HSE gives WMoIrRu (Pmmm) a theoretical energy band gap of 0.00 eV.

HSE predicts that Rb2NbSeBrCl4 (I4mm) has a theoretical energy band gap of 2.58 eV.

TM gives Hf3C2 (P-3m1) (on the lattice of Sc3C2) a theoretical energy band gap of 0.00 eV.

GAM gives ordered MgS0.5Te0.5 (P3m1) a theoretical energy band gap of 1.55 eV.

B1WC gives Ag2CdGeS4 (I-42m) a theoretical energy band gap of 1.54 eV. Measurements on Ag2CdGeS4 (Pna21) find an optical gap of 2.32 eV (at an unstated temperature, by diffuse reflectance spectroscopy).

HSEsol gives W2MnCr3 (Amm2) a theoretical energy band gap of 0.00 eV.

HSE gives Hf2AlC (R3m) (lattice parameters set to Hf2GaC values) a theoretical energy band gap of 0.00 eV.

HSE gives BaSrCa2Au4Zn4 (C2/m) a theoretical energy band gap of 0.00 eV.

GGA-PBEsol gives Ta2W3CN4 (P-6m2) (on the lattice of Ta2Nb3CN4) a theoretical energy band gap of 0.00 eV.

LDA (VWN) predicts that IrCuAl2 (Cmme) has a theoretical energy band gap of 0.00 eV.

HSE gives KRhF6 (R-3) a theoretical energy band gap of 1.95 eV.

vdW-DF-C09 gives Al2B3N5 (I-4m2) (at 10 GPa) a theoretical energy band gap of 2.42 eV.